Simulation summary

compound	space group	case	functional	remark	result	measured
Zr3SiC	Pm-3m	-	hybrid DFT (HSE06)	doubtful: it includes the strain energy of another functional's geometry	formation energy per atom -0.52 eV atom⁻¹	-
CuTi2Ge	P4/mmm	+0.5% biaxial strain parallel to (001)	HSEsol	-	volume 14.4 Å3/atom	-
CuLaAg2	F-43m	-	WC	-	density of electronic states g(E) within roughly 0.2 eV on either side of the Fermi level 0.611 states/eV per atom; average Fermi velocity 4.645 10⁵ m/s	-
Ta3ZrSi4Te4	I4mm	-	r2SCAN+D3(BJ)-ATM+SOC	-	density of electronic states g(E) within roughly 0.4 eV on either side of the Fermi level 0.351 states/eV per atom	-
AlB2	P6/mmm	-	vdW-DF3-opt1	without LO-TO splitting	highest-frequency Γ mode without LO–TO splitting 981 cm⁻¹	highest zone-centre phonon 980 cm⁻¹ (hexagonal AlB2-type, Raman scattering)
Cu6Mg2B	Fm-3m	-	DFT (r2SCAN)	-	formation energy per atom 0.03 eV atom⁻¹	-
Al4SnO8	C2/m	-	PBEsol+D3	-	average electron effective mass 0.41 mₑ	-
Pb3Si5	R3m	-	DFT (PBEsol)	-	B0 54 GPa	-
TeSe2	C2	-2.25% biaxial strain parallel to (010)	DFT-LDA	doubtful: it relaxed to a cell whose proportions differ from the given one's by over 8%	volume 24.8 Å3/atom	-
AlFeLa2O6	I4/m	-1.5% biaxial strain parallel to (001)	r2SCAN+rVV10	not the ground state	volume 11.2 Å3/atom	-
lithia (Li2O)	Fm-3m	ε_[111] = +3%, uniaxial	rigid-ion Morse (force field)	-	volume 8.4 Å3/atom	unstrained Li2O (Fm-3m): volume 8.18 Å³/atom (diffraction)
Ta5Sc	P-62m	-	TM	-	density of electronic states g(E) within roughly 0.2 eV on either side of the Fermi level 1.208 states/eV per atom	-